HSEsol gives Pb substituting for In in InAlP2 (space group P3m1) (11.1% Pb) a theoretical widest gap in the density of states around EF of 0.740 eV, a theoretical gap between the highest occupied and lowest unoccupied levels of 0.348 eV, a total spin magnetic moment of the cell of 1 Bohr magnetons and a max. atomic spin moment ms of 0.119 Bohr magnetons. As measured, Al0.5In0.5P (alloy, F-43m) has a smallest direct gap of 2.69 eV (film, 5 K).